{"formula": "ordered Cs0.75Li0.25Sn", "sg": "P-1, No. 2", "xc": "r2SCAN meta-GGA", "volume per atom [Å^3/atom]": 45.0}
{"formula": "Al3B2P3O12(PO4)2", "sg": "I-4, No. 82", "xc": "r2SCAN meta-GGA", "volume per atom [Å^3/atom]": 12.7}
{"formula": "Bi2O2S", "sg": "Pnnm, No. 58", "xc": "r2SCAN meta-GGA", "volume per atom [Å^3/atom]": 18.1}
{"formula": "TaSCl3", "sg": "P-1, No. 2", "xc": "r2SCAN+rVV10", "volume per atom [Å^3/atom]": 25.3}
{"formula": "MgSiO2(OH)2", "sg": "Pm", "xc": "r2SCAN0", "volume per atom [Å^3/atom]": 7.1}
{"formula": "Mg2TaN3", "sg": "C2/m, No. 12", "xc": "r2SCAN meta-GGA", "volume per atom [Å^3/atom]": 10.4}
{"formula": "CoTi4Te4", "sg": "I4/m", "xc": "DFT (PBEsol)", "volume per atom [Å^3/atom]": 20.2}
{"formula": "KCl3", "sg": "Pm-3n, No. 223", "xc": "r2SCAN meta-GGA", "volume per atom [Å^3/atom]": 23.0}
{"formula": "Cs2O", "sg": "Pnma, No. 62", "xc": "r2SCAN+rVV10", "volume per atom [Å^3/atom]": 32.3, "measured": "Cs2O (R-3m): volume 33.10 Å³/atom (diffraction)"}
{"formula": "Al2VO3(OH)3", "sg": "P2_12_12_1, No. 19", "xc": "r2SCAN+U+rVV10", "volume per atom [Å^3/atom]": 7.4}
{"formula": "KPt4P", "sg": "C2/m, No. 12", "xc": "r2SCAN meta-GGA", "volume per atom [Å^3/atom]": 20.3}
{"formula": "Li2BeC", "sg": "Cmcm, No. 63", "xc": "r2SCAN meta-GGA", "volume per atom [Å^3/atom]": 9.6}